DFT results

## Ga3AlAs3Sb (space group R3m, No. 160)
r²SCAN results
atomic volume: 24.3 Å^3/atom

## P2O2S (space group P-3m1)
MACE-MPA-0 (machine-learned potential) results
remark: doubtful: it relaxed to a cell whose proportions differ from the given one's by over 8%
atomic volume: 14.1 Å^3/atom

## Ta2PtGa3 (space group R-3m, No. 166)
r2SCAN+SOC results
atomic volume: 15.4 Å^3/atom

## Sr4MgAg (space group P4/mmm, No. 123)
r²SCAN results
atomic volume: 40.4 Å^3/atom

## lithium tetrachlorogallate (LiGaCl4) (space group I-4, No. 82)
HSE06 results
remark: doubtful: two programs disagree under PBEsol
atomic volume: 29.2 Å^3/atom

## In3Al2N2P3 (space group R3m, No. 160)
PBEsol results
atomic volume: 19.1 Å^3/atom

## CdAg (space group R-3m, No. 166)
LDA results
atomic volume: 17.5 Å^3/atom
observed: CdAg (Pm-3m): volume = 18.46 Å³/atom (diffraction)

## Ba3CaZn4Ge4 (space group C2/m)
HISS results
atomic volume: 26.3 Å^3/atom

## Co2RhAl3 (space group P4/mmm, No. 123)
mBEEF results
atomic volume: 11.8 Å^3/atom

## MgAgNiAl (space group F-43m, No. 216)
r²SCAN results
atomic volume: 14.7 Å^3/atom

## Cu3SbTe3S (space group R3m, No. 160)
HSE06 results
atomic volume: 25.8 Å^3/atom

## silver orthothiophosphate (Ag3PS4) (space group Pmn21, No. 31), +1.5% biaxial strain in the (001) plane
HSE06 results
atomic volume: 22.4 Å^3/atom
observed: unstrained Ag3PS4 (Pmn21): volume = 21.32 Å³/atom (diffraction)

## bct elemental silicon (space group I4/mmm, No. 139)
Tersoff (force field) results
atomic volume: 21.3 Å^3/atom
observed: Si (Fd-3m): volume = 20.02 Å³/atom (298 K, diffraction)

## barium metatitanate (BaTiO3) (space group R-3, No. 148)
rigid-ion Morse (force field) results
atomic volume: 14.9 Å^3/atom
observed: BaTiO3 (R3m): volume = 12.84 Å³/atom (diffraction)

## ZrNi2Sb (space group P63/mmc, No. 194)
MACE-MPA-0 (machine-learned potential) results
atomic volume: 16.1 Å^3/atom

## zinc-blende ZnTe
WC results
atomic volume: 28.8 Å^3/atom
observed: volume = 28.22 Å³/atom (diffraction)

## Si3Ge2Sn (space group P3m1, No. 156), -0.8% uniaxial strain along [0001]
GFN1-xTB (tight binding) results
atomic volume: 24.0 Å^3/atom

## CuAu-ordered copper gallium ditelluride
PBEsol results
atomic volume: 26.8 Å^3/atom

## HfZrGe2O8 (space group I-4m2, No. 119)
MACE-MPA-0 (machine-learned potential) results
atomic volume: 12.0 Å^3/atom

## Ti6HfSiC4 (space group P-6m2, No. 187)
LDA results
atomic volume: 12.2 Å^3/atom

## HfRuRhGa (space group F-43m), +4.5% biaxial strain in the (001) plane
HSE06 results
atomic volume: 16.0 Å^3/atom

## ordered PbS0.5Se0.5 (space group C2/m, No. 12), -2% biaxial strain in the (001) plane
HSE12s results
atomic volume: 27.1 Å^3/atom

## Mg4IrCu (space group I422, No. 97)
vdW-DF3-opt2 results
atomic volume: 18.0 Å^3/atom

## Ca2ZnC3N6 (space group C2/m, No. 12), at 16 GPa
rev-vdW-DF2 results
atomic volume: 10.9 Å^3/atom

## CdHg5S2Se4 (space group P1, No. 1)
MACE-MPA-0 (machine-learned potential) results
atomic volume: 29.6 Å^3/atom

## ordered Ge0.5Si2.5N4 (space group F-43m, No. 216), at 4 GPa
GFN1-xTB (tight binding) results
atomic volume: 9.1 Å^3/atom

## K2Li2SeTe (space group P4mm, No. 99)
PET-OMAD-S (machine-learned potential) results
atomic volume: 26.4 Å^3/atom

## Be3Zn3Te4Se2 (space group P1, No. 1)
MACE-MPA-0 (machine-learned potential) results
atomic volume: 24.2 Å^3/atom

## Mg2HgZn2Te5 (space group I-4m2, No. 119), at 1.5 GPa
r²SCAN results
atomic volume: 30.9 Å^3/atom

## 15R-zinc monosulfide, +3.6% uniaxial strain along [11-20]
PBEsol results
atomic volume: 19.5 Å^3/atom
observed: unstrained ZnS (15-layer polytype, R3m): volume = 19.85 Å³/atom (diffraction)

## BaSi6N8O (space group Imm2, No. 44)
PET-MAD-S 1.6 (machine-learned potential) results
atomic volume: 11.9 Å^3/atom

## palladium monosilicide (PdSi) (space group Pm-3m, No. 221)
LAK results
atomic volume: 14.5 Å^3/atom
observed: PdSi (Pnma): volume = 14.51 Å³/atom (diffraction)